Simulation summary

SevenNet-l3i5 (machine-learned potential) gives TiSiO₄ (space group F4̄3m, #216) an atomic volume of 21 A^3/atom.
DFT-PBEsol gives CoNiSi4 (space group C2/m) a shortest Ni–X distance (X in the first shell) of 2.309 Å and a largest Ni–ligand distance in the first coordination shell of 2.340 Å.
rev-vdW-DF2 gives the platinum tin vanadium selenide PtSnV₂Se₈ (space group P3m1, #156) an atomic volume of 22 A^3/atom.
GFN1-xTB (tight binding) predicts that B₄N₃P (space group Amm2, #38) has an atomic volume of 7 A^3/atom.
r2SCAN+SOC gives Hf5ZrN6 (space group P-62m) (+1.5% uniaxial strain along [0001]) a calculated energy gap of 0.0 eV.
PET-MAD-S 1.6 (machine-learned potential) predicts that the vanadium oxide V₂O₃ (space group R3̄m, #166) (under biaxial strain of -0.8% in the (0001) plane) has a total energy per atom referenced to zero strain of 2.494 meV per atom and an average in-plane stress (tensile positive) of -2.650 GPa.
DFT-r2SCAN predicts that Mn₂SeTe (space group P2/m, #10) (+1.5% [001] uniaxial strain) has a highest spin moment of any atom of 4.389 Bohr magnetons, a total energy per atom referenced to zero strain of 1.573 meV per atom and a σ_uniaxial (tensile > 0) of 1.452 GPa.
DFT-PBEsol predicts that the tungsten oxide WO₃ (space group Pm3̄m, #221) has a calculated energy gap of 0.5 eV. In the lab, WO3 (phase not stated) shows a band gap of 2.7 eV (indirect, approximate).
DFT-r2SCAN gives R-phase BiFeO₃ (under biaxial strain of +2.25% in the (0001) plane) an atomic volume of 13 A^3/atom. Measurements on unstrained BiFeO3 (R3c) find a volume of 12.36 Å³/atom (296 K, diffraction).
MACE-MPA-0 (machine-learned potential) gives a sheet of CdI2 (+1% biaxial strain in its plane) (remark: without LO-TO splitting) a highest Γ-point phonon frequency of 130 cm-1.
DFT-PBEsol gives zinc-blende InP (space group F-43m) a calculated energy gap of 0.6 eV. Experimentally, InP (F-43m) has a band gap of 1.34 eV (zinc blende, 300 K).
optB88-vdW gives TaTiIr₂ intermetallic (space group P4/mmm, #123) (remark: doubtful) an avg. Fermi velocity vF of 3.966 10⁵ m/s.
DFT-PBE gives InGaPAs (space group I2₁2₁2₁, #24) an atomic volume of 25 A^3/atom.
DFT-PBE gives Al₃SbP₂As₂ (space group Fmm2, #42) an electronic density of states near the Fermi level (within about 0.2 eV) of 0.191 states/eV per atom.
GW (G0W0 from PBE) predicts that ScAlB₂N₄ (space group P3m1, #156) has a calculated energy gap of 3.1 eV.
r2SCAN+D3(BJ) gives Li₂SO₄ (space group Cmcm, #63) (remark: doubtful: it includes the strain energy of another functional's geometry) a ΔHf of -2.0 eV/atom. Experiment gives Li2SO4 (β, P21/c) a formation enthalpy of -343.33 kcal/mol.
DFT-PBE gives PdTeSe (space group P2₁/c, #14) (-0.8% [001] uniaxial strain) a calculated energy gap of 0.0 eV.
HSE06@PBE gives anti-Ruddlesden-Popper Ca₄Sb₂O (space group I4/mmm, #139) a calculated energy gap of 1.7 eV.
DFT-PBEsol gives the titanium tantalum niobium silicide TiTaNbSi₆ (space group P2, #3) an atomic volume of 14 A^3/atom.
DFT-PBE gives MgZnHf2O6 (space group R3) a calculated minimum direct energy gap of 4.613 eV.
DFT-PBEsol gives the potassium tin arsenide K₅SnAs₃ (space group P2₁/c, #14) a calculated minimum direct energy gap of 0.589 eV.
DFT-r2SCAN gives MnP3O9 (space group Cc) a magnetic moment of 0.3 Bohr magnetons per atom.
DFT-PBE predicts that MoReS2Te2 (space group Imm2) (+1% biaxial strain in the (010) plane) has an electronic density of states near the Fermi level (within about 0.4 eV) of 0.409 states/eV per atom.
DFT-PBEsol predicts that LaMnMg₂ intermetallic (space group P4/mmm, #123) has a ΔHf of 0.2 eV/atom.
HSE06@PBE gives Cs2O (space group R-3m) (-2% biaxial strain in the (0001) plane) a calculated energy gap of 1.9 eV. When unstrained Cs2O (R-3m) is measured, the band gap is 2.0 eV (approximate).
PBE+D3(BJ) gives the vanadium platinum selenide VPt₃Se₈ (space group P3̄m1, #164) (-2% [11̄00] uniaxial strain) a magnetic moment of 0.1 Bohr magnetons per atom.
DFT-PBE predicts that pyrochlore La2Ti2O7 (space group Fd-3m) (+3% biaxial strain in the (001) plane) has an atomic volume of 14 A^3/atom. As measured, unstrained La2Ti2O7 (P21) has a volume of 12.65 Å³/atom (diffraction).
PBE+D3(BJ) predicts that AlVAs₂I₂ (space group Amm2, #38) (+1.5% [100] uniaxial strain) has a largest Al–ligand distance in the first coordination shell of 2.550 Å and an average transverse strain of -0.012 %.
SevenNet-0 (machine-learned potential) gives Ge₃HfO₈ (space group P2/m, #10) an atomic volume of 10 A^3/atom.
DFT-r2SCAN gives the hafnium tungsten nitride HfWN₂ (space group P6̄m2, #187) (at 4 GPa) an atomic volume of 11 A^3/atom.
DFT-PBEsol gives Zn₅S₂Se₂Te (space group Imm2, #44) (remark: doubtful) a hole conductivity effective mass (directional harmonic mean) of 0.397 mₑ.
DFT-HSE06 predicts that rhombohedral perovskite LaAlO₃ (at 6 GPa) has a calculated minimum direct energy gap of 5.509 eV. As measured, LaAlO3 (perovskite, R-3c) at ambient pressure has a band gap of 5.6 eV.